Calculated properties

TiCsTe2 (C2/c, No. 15) / PBE0 / net magnetization 0.25 μB/atom
Y4PdCu2Zn, (11-20) film, about 7 Å thick ({110} on the underlying cubic axes), with Li for the outermost Cu / hybrid DFT (HSE06) / net magnetization 0.17 μB/atom
MnCa2I6 (P-31m, No. 162), sheet, 1L nanosheet / HSEsol / net magnetization 0.56 μB/atom
Ni5Pt4 (C2/m, No. 12) / DFT (r2SCAN) / net magnetization 0.65 μB/atom
NiCo5Fe6 (P-3m1, No. 164), (10-10) face, 6.9 Å thick film / DFT (PBEsol) / net magnetization 2.17 μB/atom
RhCs4O4 (C2/m, No. 12), (010) face, 6.6 Å thick film / AM05 / net magnetization 0.33 μB/atom
VZrSe4 (P21, No. 4), (001) face, 13.1 Å thick film / HSEsol / net magnetization 0.17 μB/atom
Fe2Ge, (10-10) film, ca. 11 Å thick / DFT (r2SCAN) / net magnetization 1.59 μB/atom
Ag4CuNi6Ir (Imm2, No. 44) / DFT (PBEsol) / net magnetization 0.20 μB/atom
Co2PdNi6 (C2/m), (001) surface, 14.2 Å film / DFT (PBEsol) / net magnetization 0.88 μB/atom
NiIrO4, (001) film, thickness t ≈ 10 Å (ordered-cell indices) / DFT (PBEsol) / net magnetization 0.04 μB/atom
Ru3Ca2O8 (C2/m, No. 12), (110) face, 9.9 Å thick film / hybrid DFT (HSE06) / net magnetization 0.23 μB/atom
TiErGe (P4/nmm, No. 129) / v2-sregTM / net magnetization 1.03 μB/atom [measured: saturation moment per atom = 2.767 μB (polycrystal, in a saturating field, 2 K, magnetisation isotherm up to 7 T)]
CuAg2Co (R3m, No. 160) / r2SCAN+rVV10 / net magnetization 0.48 μB/atom
Ru2GdB2 (Fddd, No. 70), (001) face, 7.3 Å thick film / DFT (r2SCAN) / net magnetization 1.41 μB/atom
Ti2Ag3AuGa2 (P4mm) / DFT (PBEsol) / net magnetization 0.21 μB/atom
L12 Al3U, (111) face, 9.7 Å thick film / DFT (PBEsol) (remark: not the ground state; doubtful) / net magnetization 0.13 μB/atom
CoAuK2O4 (Amm2, No. 38) / hybrid DFT (HSE06) / net magnetization 0.25 μB/atom
Rh4FeSi2 (R-3m, No. 166), (10-11) face, 10.4 Å thick film / DFT (r2SCAN) / net magnetization 0.66 μB/atom
ZrTi2CrN4 (R3m, No. 160), (11-20) face, 7.6 Å thick film / HISS / net magnetization 0.44 μB/atom
CoRh4 (C2/m, No. 12), (001) face, 11.2 Å thick film / EV93 / net magnetization 0.53 μB/atom
RhNi3 (Pm-3m), (111) surface, 4.1 Å film / r2SCAN+rVV10 / net magnetization 0.89 μB/atom
CrGe2F6 (P-1), sheet, 2 layers / LDA+U / net magnetization 0.44 μB/atom
NiPt3Fe4 (P4/mmm, No. 123), (110) face, 9.4 Å thick film / SOGGA / net magnetization 1.69 μB/atom